DFT results

Calculations on Ba4N2HBr (#166) with GGA-PBEsol yield an atomic volume of 25.6 Å3/atom.
With r²SCAN, we obtain for NiPtFe2Mn2 (#38) (remark: doubtful: it relaxed to a cell whose proportions differ from the given one's by over 8%) an atomic volume of 13.3 Å3/atom.
Calculations on Cu5Ag (#65) with EAM (force field) yield an atomic volume of 12.8 Å3/atom.
Calculations on Ti3Pt4Bi4 (I-42m) with HSE yield an atomic volume of 22.5 Å3/atom.
With EAM (force field), we obtain for AuCuAg12 (#65) an atomic volume of 16.7 Å3/atom.
With PET-MAD-S 1.6 (machine-learned potential), we obtain for Ag2PdY3 (#123) an atomic volume of 23.1 Å3/atom.
Calculations on CaBa5 (#38) with MACE-MPA-0 (machine-learned potential) yield an atomic volume of 59.6 Å3/atom.
Calculations on CoTiSi (#11) with PET-OMat-S (machine-learned potential) yield an atomic volume of 13.0 Å3/atom.
Calculations on Hf4Se5S3 (Pm) with optB88-vdW yield an atomic volume of 24.7 Å3/atom.
With r²SCAN, we obtain for TaCdZnN3 (#12) an atomic volume of 11.6 Å3/atom.
Calculations on Pd2La2Te (#127) with GGA-PBEsol yield an atomic volume of 24.0 Å3/atom.
Calculations on Y2CI2 (#166) with rev-vdW-DF2 yield an atomic volume of 26.6 Å3/atom.
With MACE-MPA-0+D3(BJ) (machine-learned potential), we obtain for M-dysprosium niobate an atomic volume of 12.5 Å3/atom.
Calculations on Mn8Si (#139) with vdW-DF2 yield an atomic volume of 11.4 Å3/atom.
With MACE-MPA-0 (machine-learned potential), we obtain for NiPtW (#107) an atomic volume of 14.1 Å3/atom.
With HSE, we obtain for RhCs4O4 (#12) an atomic volume of 25.1 Å3/atom.
Calculations on Sr2CaGa2P4 (P1) with r²SCAN yield an atomic volume of 24.1 Å3/atom.
With SevenNet-0 (machine-learned potential), we obtain for KIBr2 (R-3m) an atomic volume of 52.3 Å3/atom.
Calculations on ZnNiIrBa (#160) with r2SCAN+rVV10 yield an atomic volume of 21.5 Å3/atom.
Calculations on Sn4Nb3TaZr2Hf2 (#5) with r2SCAN+D3(BJ)-ATM yield an atomic volume of 20.8 Å3/atom.
Calculations on ScNiPt4 (Cmmm) with MACE-MPA-0 (machine-learned potential) yield an atomic volume of 16.8 Å3/atom.
Calculations on Al2MoNb (#99) with HSE yield an atomic volume of 16.2 Å3/atom.
With r2SCAN+D3(BJ)-ATM, we obtain for indium(III) oxide (#148) an atomic volume of 13.4 Å3/atom. Experimentally, In2O3 (R-3c) has a volume of 12.61 Å³/atom (diffraction).
Calculations on IrRu (#51) with GGA-PBEsol yield an atomic volume of 13.7 Å3/atom.
Calculations on ZrInAl2 (I-4m2) with r²SCAN yield an atomic volume of 19.0 Å3/atom.
With GGA-PBEsol, we obtain for MgCuP2O7 (#15) an atomic volume of 10.8 Å3/atom.
With r²SCAN, we obtain for Rh3Cu3Ag (Cmcm) an atomic volume of 13.4 Å3/atom.
Calculations on BaMnN3 (Cmcm) with GGA-PBEsol yield an atomic volume of 14.3 Å3/atom.
With r²SCAN, we obtain for Ni3Pt2Si2 (#12) an atomic volume of 12.3 Å3/atom.
With HSE, we obtain for cesium hydride (#194) an atomic volume of 32.0 Å3/atom. In the lab, CsH (Fm-3m) shows a volume of 32.40 Å³/atom (diffraction).
Calculations on Sn4PtIrCa2 (#38) with HSE yield an atomic volume of 22.4 Å3/atom.
Calculations on Pd6Ca2Si (#166) with r²SCAN yield an atomic volume of 17.5 Å3/atom.